Computed values

Calculations on Mg2SnS3 (P-3m1) with DFT (PBEsol) yield a lattice constant a of 3.788 Å and a lattice constant c of 9.492 Å.
Calculations on a neutral Ge vacancy (next to 3 Ge and 1 Sn) in SnGe$_3$ (R3m) (supercell size: 28 atoms) with DFT (PBE) yield a density of states within about 0.4 eV of the Fermi level of 0.248 states/eV per atom.
Calculations on Pb$_3$ZrHf$_2$O$_9$ (Amm2) with DFT (PBEsol) yield a density of 9.418 g/cm³, a mean distance to the nearest neighbour of 2.097 Å, a lattice constant a of 4.109 Å, a lattice constant b of 17.50 Å, a lattice constant c of 5.952 Å and a mean distance from Hf to its 5 nearest neighbours of 2.064 Å.
Calculations on a neutral Se vacancy (site 4 of 4) in WSSe (Pm) (vs. pure elements, 24 atoms/cell) with PET-OMAD-S (machine-learned potential) (remark: doubtful: it includes the strain energy of another functional's geometry) yield a formation energy of 2.98 eV.
With DFT (PBEsol), we obtain for Al3V2As3 (R32) a density of states within about 0.4 eV of the Fermi level of 0.641 states/eV per atom, a spin polarisation near the Fermi level of -10.86 % and a largest spin moment on one atom of 1.061 μB.
With DFT (LDA), we obtain for a sheet of orthorhombic germanium(II) selenide (1 monolayer) an electron affinity of 3.64 eV. In the lab, GeSe (Pnma) shows an electron affinity of 4.27 eV (ionisation energy less the band gap).
Calculations on the (001) surface of marcasite FeTe2 (Pnnm) (5.8 Å film) with DFT (PBEsol) (remark: doubtful) yield a net magnetic moment of 0.35 μB per atom.
Calculations on a neutral In vacancy (site 4 of 4) in In4PAs3 (R3m) (32-atom cell) with PBE+D3(BJ) yield a calculated gap between filled and empty levels of 0.000 eV.
Calculations on a gallium(III) antimonide(1 1 0) slab (P4/mmm) (slab thickness = 8.7 Å) with DFT (PBE) yield a work function of 4.41 eV. In the lab, GaSb (F-43m) shows a work function of 4.76 eV (single crystal, (110) face, p-type).
With PBEsol+D3(BJ), we obtain for a CdZnSe$_2$(11-20) slab (R3m) (slab thickness = 6.2 Å) a surface energy of 0.68 J/m².
With LAK, we obtain for a neutral Nb vacancy in TiNbO$_4$ (Cmmm) (vs. pure elements, 24 atoms/cell) (remark: doubtful: it includes the strain energy of another functional's geometry) a formation energy of 4.24 eV.
With DFT (r2SCAN), we obtain for a neutral Zn vacancy (site 2 of 3) in CdZn$_5$ (P-6m2) (supercell size: 24 atoms) a density of states within about 0.4 eV of the Fermi level of 0.251 states/eV per atom.